Crystal	Space group	Case	expt.	Method	Result
RbAuS	Cmcm	-	-	DFT-HSE06	calculated E<sub>g</sub> (direct) 3.065 eV
Al<sub>2</sub>BAs<sub>3</sub>	I-4m2	under 8 GPa pressure	-	WC	calculated E<sub>g</sub> (direct) 0.799 eV
Cu<sub>2</sub>SrSiS<sub>4</sub>	I-42m	+3.6% (001) biaxial strain, out-of-plane dimension fixed	unstrained Cu2SrSiS4 (P31): smallest direct gap 3.4 eV (powder, diffuse reflectance)	HISS	calculated E<sub>g</sub> (direct) 3.094 eV; strain energy E<sub>s</sub> 25.07 meV/atom; average in-plane stress (σ<sub>xx</sub> + σ<sub>yy</sub>)/2 (tensile > 0) 5.093 GPa
ilmenite-type cadmium metagermanate	-	-	-	DFT-r2SCAN	calculated E<sub>g</sub> (direct) 2.487 eV
smithsonite (zinc(II) carbonate)	R-3c	-2% (11-20) biaxial strain	-	DFT-HSE06	calculated E<sub>g</sub> (direct) 6.844 eV
InCdPTe	R3m	-	-	DFT-r2SCAN	calculated E<sub>g</sub> (direct) 0.195 eV
IBr (iodine bromide)	P2<sub>1</sub>/c	-	-	rVV10	calculated E<sub>g</sub> (direct) 1.174 eV
GaSnTlF<sub>6</sub>	P3	-	-	DFT-HSE06	calculated E<sub>g</sub> (direct) 5.333 eV
Ga<sub>2</sub>Mg<sub>3</sub>O<sub>6</sub>	R3m	-1.6% (0001) biaxial strain	-	evGW0@r2SCAN	calculated E<sub>g</sub> (direct) 5.177 eV
Al2SnS	I-42d	-	-	DSH	calculated E<sub>g</sub> (direct) 1.854 eV
Au<sub>4</sub>Fr<sub>4</sub>Se<sub>3</sub>S	Imm2	under 3 GPa pressure	-	DD-RSH-CAM+SOC	calculated E<sub>g</sub> (direct) 3.325 eV
KBr (potassium bromide)	P4<sub>2</sub>/mnm	-	KBr (Fm-3m): band gap 7.4 eV	DFT-HSE06	calculated E<sub>g</sub> (direct) 5.422 eV
Rb2Mg2AsSb	P4mm	-	-	MS2	calculated E<sub>g</sub> (direct) 1.469 eV
fluorite calcium difluoride	-	+2% (110) biaxial strain	unstrained CaF2 (Fm-3m): smallest direct gap 12.1 eV (far-UV reflectance)	DFT-HSE06	calculated E<sub>g</sub> (direct) 9.432 eV
As<sub>2</sub>SnSe<sub>5</sub>	P1	-	-	HSE06+D3(BJ)	calculated E<sub>g</sub> (direct) 1.878 eV
AlGa<sub>2</sub>InSb<sub>4</sub>	I-4	-	-	DFT-HSE06	calculated E<sub>g</sub> (direct) 0.974 eV; directionally averaged hole effective mass (harmonic mean) 0.117 m_0
NaNO2	Imm2	-	optical gap 3.22 eV (77 K, optical absorption onset)	PBEsol+D3(BJ)	calculated E<sub>g</sub> (direct) 2.450 eV
Pb<sub>2</sub>SrCs<sub>2</sub>Se<sub>4</sub>	C2/m	-	-	DFT-r2SCAN	calculated E<sub>g</sub> (direct) 1.462 eV
SnIrHfLi	F-43m	-	-	DFT-HSE06	calculated E<sub>g</sub> (direct) 2.925 eV
LaSH	P-6m2	-	-	rSCAN	calculated E<sub>g</sub> (direct) 2.878 eV
Sc<sub>3</sub>Na<sub>2</sub>RbSe<sub>6</sub>	Cm	-	-	DFT-HSE06	calculated E<sub>g</sub> (direct) 2.941 eV
MgSrSSe	R3m	-	-	DFT-HSE06	calculated E<sub>g</sub> (direct) 3.654 eV
Li<sub>3</sub>PSe<sub>4</sub> (lithium tetraselenophosphate)	Pmn2<sub>1</sub>	-	-	evGW0@r2SCAN	calculated E<sub>g</sub> (direct) 3.837 eV
InGaAs2O8	P-1	on the lattice of InGaSb2O8	-	TPSSh	calculated E<sub>g</sub> (direct) 0.762 eV